| Crystal | Space group | Case | Theory | Remark | Result | lab value |
|---|---|---|---|---|---|---|
| ordered Sn0.125Ge0.875 | #146 | +1.2% (0001) biaxial strain | PBE | - | volume per atom 23.5 Å³ per atom | - |
| ordered Ga0.5In0.5N | #31 | Pm-ordered, unlike-pair fraction 50% | MS2 | - | computed Eg 0.57 eV | Ga0.5In0.5N (alloy, wurtzite, P63mc): band gap = 1.75 eV (film, 295 K, optical absorption) |
| lonsdaleite (carbon) | - | +2% (0001) biaxial strain | MACE-MPA-0 (machine-learned potential) | - | volume per atom 6.0 Å³ per atom | unstrained C (P63/mmc): volume = 5.66 Å³/atom (diffraction) |
| copper(I) perrhenate | #227 | - | PBEsol+U | doubtful | directionally averaged hole effective mass (harmonic mean) 4.141 m_0 | - |
| CdY4As4S | #160 | - | PET-OMat-S (machine-learned potential) | - | VRH shear modulus G 6.18 GPa; Young's modulus E in the Hill approximation 17.74 GPa; elastic constant C11 53.88 GPa; elastic constant C12 39.64 GPa; elastic constant C13 39.04 GPa; elastic constant C33 66.68 GPa | - |
| GeSiO4 | C2221 | - | PBE | - | volume per atom 15.3 Å³ per atom | - |
| InSc5N6 | #12 | -0.8% (001) biaxial strain | PBE | - | computed direct band gap 0.964 eV | - |
| RePbS2Se2 | #156 | 1.5 GPa | rev-vdW-DF2 | - | lattice parameter along the a axis 3.636 Å; c 11.37 Å; density 7.849 g cm⁻³; mean NN distance 2.583 Å; smallest first-neighbour distance of sulfur 2.389 Å; maximum distance from S to its first-shell neighbors 2.665 Å | - |
| ordered GeS0.5Se0.5 | #166 | - | MACE-MPA-0 (machine-learned potential) | - | VRH shear modulus G 32.61 GPa; Young's modulus E in the Hill approximation 83.86 GPa; elastic constant C11 106.3 GPa; elastic constant C12 35.96 GPa; elastic constant C13 53.01 GPa; elastic constant C33 90.22 GPa | - |
| Sn3Ag2Au3Pd4 | #164 | - | PBEsol | - | lattice parameter along the a axis 4.590 Å; c 11.28 Å; density 12.82 g cm⁻³; mean NN distance 2.753 Å | - |
| V2MnCoO7 | #5 | uniaxially strained by +1.5% along [010] | PBEsol | - | maximum distance from O to its first-shell neighbors 2.223 Å; ⟨ε⊥⟩ -0.447 % | - |
| CuAgPt2 | #225 | - | PBE | - | DOS within ~0.2 eV of EF 0.981 states/eV per atom; mean Fermi speed 2.901 10⁵ m/s | - |